Computed values

DD-RSH-CAM run on MgZn2O3 [I4/mmm], +2.25% biaxial strain in the (001) plane, other dimensions held finished: theoretical band gap = 4.40 eV; vs measured: MgZn2O3 (alloy, P63mc): band gap 3.99 eV (film, optical transmission)
DFT-r2SCAN run on K2HOCl [P21/m], +2% uniaxial strain along [001] finished: a-axis lattice constant = 6.394 Å, b-axis lattice constant = 4.170 Å, unit cell dimension c = 8.326 Å, mass density = 2.052 g/cm³, nearest-neighbor distance averaged over all atoms = 2.024 Å, minimum first-shell distance around Cl = 2.903 Å
DFT-PBEsol run on LaScO3 [P-6m2] finished: harmonic average of the effective mass of holes over crystal directions = 1.485 m_e, Hill shear modulus = 37.06 GPa, VRH Young's modulus = 100.5 GPa, elastic stiffness c11 = 157.2 GPa, elastic stiffness c12 = 104.0 GPa
MVS run on TlInS [Cmcm] finished: average DOS within approximately ±0.2 eV of the Fermi level = 0.163 states/eV per atom
MS-PBEl run on NbMoAl [Imma] finished: average DOS within approximately ±0.2 eV of the Fermi level = 0.695 states/eV per atom
r²SCAN+D3(BJ) run on Cs2P2S5O [Imm2] (remark: doubtful: it includes the strain energy of another functional's geometry) finished: E_form = -1.13 eV/atom
HSE03 run on SrMgPdGe2 [I-4m2], +4.5% shear strain between [100] and [001] finished: theoretical band gap = 0.00 eV
DFT-HSE06 run on Nb3VSi2C2 [P3m1] finished: average DOS within approximately ±0.2 eV of the Fermi level = 0.267 states/eV per atom
DFT-HSE06 run on Cs2PbClI2Br3 [Fmm2] finished: theoretical band gap = 0.93 eV
DFT-r2SCAN run on Ba2TaSnO6 [P4/mmm], +1.5% uniaxial strain along [110], other dimensions held finished: nearest-neighbor distance averaged over all atoms = 2.220 Å, minimum first-shell distance around Sn = 2.092 Å, longest center-to-vertex distance in the Sn coordination polyhedron = 2.256 Å
PET-OMAD-S (machine-learned potential) run on In2SnPb [I-4m2], +1% uniaxial strain along [010] (remark: doubtful: it relaxed to a cell whose proportions differ from the given one's by over 8%) finished: energy relative to the unstrained structure = 0.165 meV atom⁻¹, uniaxial stress (tension positive) = 0.187 GPa
r²SCAN+D3(BJ) run on H2AsPZrO6 [P3m1] finished: E_form = -2.00 eV/atom
DFT-PBEsol run on MgScAlS4 [Imma] (remark: doubtful) finished: ⟨ε_∞⟩ = 6.540, orientation-averaged phonon thermal conductivity at 300 K = 9.698 W/m·K, mean phonon thermal conductivity κ_ph at 300 K, excluding phonon-isotope scattering = 9.756 W/m·K, isotropically averaged refractive index n(λ → ∞) = 2.557
DFT-r2SCAN run on Ti3IrCo2 [P4/mmm] (remark: doubtful) finished: elastic stiffness c44 = 96.21 GPa, Poisson's ratio (Voigt–Reuss–Hill average) = 0.293, longitudinal acoustic velocity (polycrystalline average) = 5.832 km/s, speed of sound (shear waves, polycrystal) = 3.158 km/s, θ_D from the mean sound velocity = 436.6 K
DFT-r2SCAN run on Ta2WSiC4 [P3m1], -1.6% biaxial strain in the (0001) plane (remark: without LO-TO splitting) finished: highest phonon wavenumber at q = 0 (without LO–TO splitting) = 752 cm^-1
DFT-HSE06 run on HfTiMnPt [P4mm] finished: volume per atom = 15.6 Å³/atom